{"compound": "Pd5Au3", "space_group": "Cmmm", "method": "hybrid DFT (HSE06)", "theoretical band gap [eV]": 0.00}
{"compound": "La3ZnIn2", "space_group": "P4/mmm", "system": "(110) slab, 8.0 Å film", "method": "DFT (PBEsol)", "theoretical band gap [eV]": 0.00}
{"compound": "CBiO3", "space_group": "R-3m", "system": "sheet, 1 layer", "method": "HISS", "theoretical band gap [eV]": 3.69}
{"compound": "Mg2CdZnSe4", "space_group": "Cm", "system": "(010) slab, 6.3 Å film", "method": "hybrid DFT (HSE06)", "theoretical band gap [eV]": 3.24}
{"compound": "Cd3ZnS3Te", "space_group": "R3m", "system": "(11-20) slab, 8.3 Å film", "method": "hybrid DFT (HSE06)", "theoretical band gap [eV]": 2.52}
{"compound": "Cs2CaCdI6", "system": "(10-10) film, about 7 Å thick, with Br for the outermost I", "method": "hybrid DFT (HSE06)", "theoretical band gap [eV]": 3.87}
{"compound": "HfZrIr2W2", "space_group": "Imm2", "method": "hybrid DFT (HSE06)", "theoretical band gap [eV]": 0.00}
{"compound": "NbW", "space_group": "Cmmm", "system": "(010) slab, 9.1 Å film", "method": "DFT (PBEsol)", "theoretical band gap [eV]": 0.00}
{"compound": "ordered Ta0.8Nb0.2C", "space_group": "I4/m", "system": "(001) slab, 6.7 Å film", "method": "hybrid DFT (HSE06)", "theoretical band gap [eV]": 0.00}
{"compound": "Ti5NiGa4", "space_group": "P4/mmm", "system": "(110) slab, 7.8 Å film", "method": "hybrid DFT (HSE06)", "theoretical band gap [eV]": 0.00}
{"compound": "ScNbO4", "space_group": "C2/m", "system": "(100) surface, 12.3 Å film", "method": "HSE12s", "theoretical band gap [eV]": 4.85, "measured": "bulk ScNbO4 (monoclinic wolframite-type, P2/c): band gap 4.8 eV (powder, UV-vis diffuse reflectance)"}
{"compound": "ThOPo", "space_group": "P4/nmm", "method": "HISS", "theoretical band gap [eV]": 1.45}
{"compound": "Ac4Cu4O4Se3S", "space_group": "I4mm", "method": "hybrid DFT (HSE06)", "theoretical band gap [eV]": 2.52}
{"compound": "Na2CdSnSe4", "space_group": "I-42m", "method": "DD-RSH-CAM", "theoretical band gap [eV]": 2.58}
{"compound": "HgPtCl6", "space_group": "C2/m", "system": "sheet, 1 layer", "method": "DFT (r2SCAN)", "theoretical band gap [eV]": 1.52}
{"compound": "CoAsS", "space_group": "Pmn21", "method": "vdW-DF2", "theoretical band gap [eV]": 0.00, "measured": "CoAsS (cobaltite, Pca21): band gap 0.5 eV"}